We ran MACE-MPA-0 (machine-learned potential) on CuAl4 [Ccce] and found that its volume is 17.0 Å^3/atom.
We ran DFT (PBE) on In [Cmme] (at 1 GPa) and found that its volume is 26.7 Å^3/atom. As measured, In (I4/mmm) at ambient pressure has a volume of 26.02 Å³/atom (diffraction).
We ran rev-vdW-DF2 on Mo2S2SeTe [P3m1] and found that its volume is 20.2 Å^3/atom.
We ran revPBE on BaIn4Si3 [P4/mmm] (+0.8% [100] uniaxial strain) and found that its volume is 27.2 Å^3/atom.
We ran DFT (PBEsol) on ordered SnSe0.5Te0.5 [R-3m] and found that its volume is 28.6 Å^3/atom.
When PdAu3Sn2 [C2/m] (-0.75% biaxial strain in the (001) plane) is calculated with DFT (PBE), the volume is 20.9 Å^3/atom.
We ran PET-MAD-S 1.6 (machine-learned potential) on Cu2Sc2S3Se [C2] (at 1.5 GPa) and found that its volume is 21.2 Å^3/atom.
We ran rigid-ion Morse (force field) on MgGeO3 [Cm] (+1% uniaxial strain along [100]) and found that its volume is 10.9 Å^3/atom. In experiments on unstrained MgGeO3 (C2/c), the volume is 10.88 Å³/atom (293 K, diffraction).